Calculated properties

[r2SCANh] cubic perovskite CsCaCl3 in Pm-3m: calculated band gap = 6.87 eV
[HISS] iron pyroborate in P-1, No. 2, on the r2SCAN+U structure: calculated band gap = 4.92 eV [measured: band gap = 3.6 eV (absorption edge from diffuse reflectance)]
[HSE06+D3] BaCu2GeS4 in P3_121, No. 152: calculated band gap = 2.58 eV [measured: band gap = 2.47 eV (powder)]
[r2SCAN+D3] CdI2-type cobalt iodide (remark: D3 may have made this false): calculated band gap = 1.08 eV
[HSE] EuMnO3 in Pnma: calculated band gap = 1.78 eV
[G0W0 from HSE06] β-gallium(III) selenide, on the r2SCAN structure: calculated band gap = 2.65 eV [measured: band gap = 1.98 eV (β, 300 K, indirect, optical absorption)]
[r2SCAN0] lithium calcium aluminum fluoride in P-31c, No. 163: calculated band gap = 11.61 eV [measured: band gap = 12.65 eV (Li2ZrF6 type)]
[r2SCAN+rVV10] rock-salt rubidium chloride in Fm-3m, No. 225: calculated band gap = 5.53 eV [measured: band gap = 8.5 eV (rock salt, mostly low-temperature values)]
[r2SCAN0] cubic rubidium hexabromostannate, on the r2SCAN+rVV10 structure: calculated band gap = 3.17 eV
[GGA-PBEsol] high-temperature monoclinic Bi2MoO6: calculated band gap = 2.28 eV [measured: Bi2MoO6 (aurivillius, Pca21): band gap = 2.7 eV]
[HSE] Pb4Ga4GeS12 in P-42_1c, No. 114: calculated band gap = 3.22 eV [measured: band gap = 2.35 eV (optical spectrum)]
[HSE06+D3] wurtzite GaN in P63mc: calculated band gap = 3.38 eV [measured: band gap = 3.36 eV (hexagonal, 300 K)]
[PBEsol-1/2] marcasite-type RuAs2 in Pnnm, on the r2SCAN structure: calculated band gap = 0.54 eV [measured: band gap = 0.8 eV (powder, 300 K, optical reflectance)]
[HSEsol] alpha-zinc phosphide in P4_2/nmc, No. 137: calculated band gap = 1.09 eV [measured: band gap = 1.5 eV]
[HSE] Cu2MgSiS4 in Pmn2_1, No. 31: calculated band gap = 3.06 eV [measured: band gap = 3.2 eV (powder, UV/Vis/NIR diffuse reflectance)]
[r2SCANh] CdSiP2 in I-42d, on the r2SCAN structure: calculated band gap = 2.07 eV [measured: band gap = 2.1 eV (single crystal)]
[QSGW] wurtzite-stannite Li2CdGeS4, on the r2SCAN structure: calculated band gap = 4.70 eV [measured: band gap = 3.1 eV]
[HSE] EuMg2Sb2 in P-3m1, No. 164: calculated band gap = 1.16 eV
[PBE0] nickel niobate in Pbcn, No. 60: calculated band gap = 5.04 eV [measured: band gap = 2.2 eV (columbite-type orthorhombic)]
[r²SCAN] CsCl-type CsAu in Pm-3m: calculated band gap = 1.31 eV [measured: band gap = 2.5 eV]
[an optimally tuned hybrid with spin-orbit coupling] Cs2AgBiCl6 double perovskite in Fm-3m, on the r2SCAN+rVV10 structure: calculated band gap = 3.35 eV [measured: band gap = 2.77 eV (cubic double perovskite, powder, optical absorption)]
[AM05] skutterudite iridium triantimonide: calculated band gap = 0.17 eV
[LC-ωPBE] Ba3Tb2P4S16 in Pbcn, No. 60, on the r2SCAN structure (remark: 4f levels left out): calculated band gap = 8.50 eV
[r2SCANh] EuGa2Se4 in Fddd, on the r2SCAN+rVV10 structure: calculated band gap = 1.36 eV